Computed values

DFT-r2SCAN predicts that rhombohedral Al2C3Ta5 (R-3m) (at a pressure of 8 GPa) has a theoretical E_gap of 0.00 eV. RPBE predicts that rock-salt PbTe (at a pressure of 3 GPa) has a theoretical direct band gap of 0.788 eV. Experiment gives PbTe (rocksalt, Fm-3m) at ambient pressure a smallest direct gap of 0.32 eV (300 K). DFT-PBEsol gives orthorhombic NbO4Sb (Cmmm) a volume of 13.3 Å³ per atom. In experiments on NbO4Sb (Pna21), the volume is 13.47 Å³/atom (diffraction). DFT-PBE predicts that monoclinic CN2NbTa2 (Pm) (biaxial ε_∥ = +1.5%, (100) plane) has a near-Fermi-level density of states (DOS, window half-width ≈ 0.2 eV) of 0.237 states/eV per atom, an E(ε) − E(0) of 9.242 meV atom⁻¹ and an avg. in-plane stress (+ = tension) of 8.168 GPa. PBE+D3(BJ) gives ZrSnS3Se (P3m1) (+0.75% uniaxial strain along [1-100]) (remark: doubtful) an effective mass of electrons of 0.44 m_e. DFT-PBEsol gives cristobalite-type GeO2 (P4_12_12) a lowest zone-center optical phonon frequency (negative if imaginary) of 71.40 cm^-1. DFT (LDA) gives cubic CdCl3Cs (biaxial ε_∥ = +2%, (001) plane) a volume of 27.4 Å³ per atom. As measured, unstrained CdCl3Cs (Pm-3m) has a volume of 28.12 Å³/atom (diffraction). rev-vdW-DF2 gives Sn3Si3C4Ge2 (P3m1) (+1% uniaxial strain along [1-100]) a near-Fermi-level density of states (DOS, window half-width ≈ 0.4 eV) of 0.150 states/eV per atom, an E(ε) − E(0) of 0.583 meV atom⁻¹ and a uniaxial stress σ (positive in tension) of 1.425 GPa. PBE+U predicts that hexagonal Ba3Cr2MoO9 (P6_3/mmc) has a total magnetic moment per atom of 0.00 μ_B/atom. DFT-PBE predicts that monoclinic CsFeTe2 (C2/c) has a volume of 39.7 Å³ per atom. DFT-PBE gives tetragonal rutile O2Sn a volume of 13.0 Å³ per atom. In the lab, O2Sn (P42/mnm) shows a volume of 11.91 Å³/atom (diffraction). B3LYP gives trigonal AlGaSb2 (P3m1) (biaxial ε_∥ = -1%, (11-20) plane) a theoretical direct band gap of 1.186 eV. DFT-r2SCAN predicts that orthorhombic O3PbZr (Amm2) has a mass per unit volume of 7.832 g/cc, an average distance from each atom to its closest neighbor of 2.102 angstrom, an a of 4.138 angstrom, a lattice parameter b of 5.895 angstrom, a c-axis lattice parameter of 6.022 angstrom and a minimum distance from Pb to any other atom of 2.355 angstrom. Experimentally, it has a = 4.134, b = 5.89, c = 5.897 Å (diffraction, on the paper's own axes). Experimentally, O3PbZr (Pbam) has a density of 8.3 g/cm³. HSE06@PBE predicts that a two-dimensional (2D) nanosheet of Ge4SSeTe2 (biaxially strained in plane by +2%) has an ionization potential of 4.62 eV. DFT-PBEsol predicts that orthorhombic H4Pb (Cmcm) has a volume of 11.4 Å³ per atom. AM05 predicts that rhombohedral BiLi2NbO6 (R3) (remark: doubtful: it includes the strain energy of another functional's geometry) has a formation energy per atom of -1.78 eV per atom. DFT-PBEsol gives NiMn2S4 (Fd-3m) (on the lattice of NiCo2S4) a total magnetic moment per atom of 0.57 μ_B/atom. HSE06@PBE gives a two-dimensional (2D) nanosheet of Mo2SSe3 a theoretical E_gap of 2.10 eV. PET-OMAD-S (machine-learned potential) predicts that trigonal GeN2Zn (P3m1) has an energy per atom referenced to the Ima2 structure of -262.7 meV atom⁻¹. DFT (LDA) gives hexagonal Co3GeSi2Ti3 (P-62m) a near-Fermi-level density of states (DOS, window half-width ≈ 0.2 eV) of 0.740 states/eV per atom. DFT-PBE predicts that orthorhombic CoF4Mn (Cmm2) (+0.8% uniaxial strain parallel to [010]) has a total magnetic moment per atom of 0.00 μ_B/atom. HSE06@PBE gives a two-dimensional (2D) nanosheet of Se2Sn (in-plane uniaxial ε = +2.4%, ⊥ shortest lattice translation, other dimensions kept constant) a theoretical direct band gap of 1.733 eV. r2SCAN+rVV10 gives hexagonal Mo3S8W (P-6m2) (biaxial ε_∥ = +2%, (0001) plane) a theoretical E_gap of 0.68 eV. MACE-MPA-0 (machine-learned potential) gives Rh2Cu (I4/mcm) (+0.5% biaxial strain in the (100) plane) an E(ε) − E(0) of 0.059 meV atom⁻¹ and an avg. in-plane stress (+ = tension) of 0.125 GPa.